Computed values

According to r2SCAN, Au at the Mg position (AuMg) in PbMgSeTe (R3m) (with 14.3% gold) has a cell length a of 4.247 angstrom, a lattice parameter c of 21.17 angstrom, an average nearest-neighbor distance at the 6-coordinate dopant site of 2.928 angstrom and a relative change in volume per atom of -0.550 %. At the PBE level, neutral H in an interstitial position (H_{i}) in γ-pentaniobium trisilicide (32-atom supercell, Si-rich conditions) shows a ΔE_f of -0.71 eV. At the PBEsol level, As at the P position (AsP) in orthorhombic zirconium ruthenium phosphide (with 25% arsenic) shows a density of states N(E) averaged over approximately E_F ± 0.4 eV of 0.558 states/eV per atom. According to r2SCAN, a sheet of GeHfO3 has an electron affinity (EA) of 2.86 eV. Measurements on CsMnI3 (P63/mmc) find an ordered moment of 3.7 μB (powder, for Mn, neutron diffraction). At the PW91 level, cesium manganese iodide (P6_3/mmc) shows a maximum spin magnetic moment on a single atom of 4.224 Bohr magnetons. At the PW91 level, the lithium thiophosphate (100) surface (I-42m) (thickness t = 11.1 Å) shows an IP of 5.75 eV. According to r2SCAN, a neutral H interstitial in cubic MnZrF6 (Fm-3m) (32-atom cell) has a cell spin magnetic moment of 21 Bohr magnetons and a maximum spin magnetic moment on a single atom of 4.633 Bohr magnetons. At the PBE level, N at the O position (NO) in ordered Mg0.5Zn0.5O (R-3m) (1 of 14 replaced) shows a cell length a of 3.049 angstrom, a lattice parameter c of 14.81 angstrom, an average nearest-neighbor distance at the 6-coordinate dopant site of 2.136 angstrom and a relative change in volume per atom of 0.497 %. At the PBE level, Ni3IrGe2Si2 (I4mm) (remark: doubtful: the cell and its end members may not have kept one structure) shows an enthalpy of mixing ΔH_mix from the Pmm2 end members Ni2GeSi and Ir2GeSi of -31.60 meV per atom. According to PBE, the ordered Mg0.2Cd0.8S0.2Te0.8 (010) surface (Cm) (thickness t = 4.6 Å) has an IP of 5.63 eV. According to PBE, B on a lattice site (BC) in a sheet of carbon (with 12.5% boron) (remark: doubtful) has a cell spin magnetic moment of 0.114 Bohr magnetons and a maximum spin magnetic moment on a single atom of 0.012 Bohr magnetons. At the vdW-DF-cx level, a sheet of ZrNCl (R-3m) (1 layer) shows a cleavage energy E_cl of 0.25 J/m^2. When Sn (I41/amd) is measured, the mean surface energy is 0.685 J/m² (at the melting point). At the PBEsol level, the (001) surface of β-Sn (I41/amd) (6.3 Å film) shows an E_surf of 0.46 J/m^2. According to HSE06, a (10-10)-oriented slab of zirconium monosulfide (~12 Å thick, outermost S replaced by Se) has a computed energy gap of 0.00 eV. According to PBE, SrCeO3 (P3m1) has a computed widest band gap in the vicinity of the Fermi level of 1.900 eV and a computed energy separation between the highest filled and lowest empty states of 1.900 eV. At the PBE level, Bi substituting for Mn in MnCr2S4 (I41/amd) (1 in 4) (remark: doubtful: the moment doesn't fit the electron count, so bands are partly filled on this k-mesh) shows a cell spin magnetic moment of 9.667 Bohr magnetons and a maximum spin magnetic moment on a single atom of 4.190 Bohr magnetons.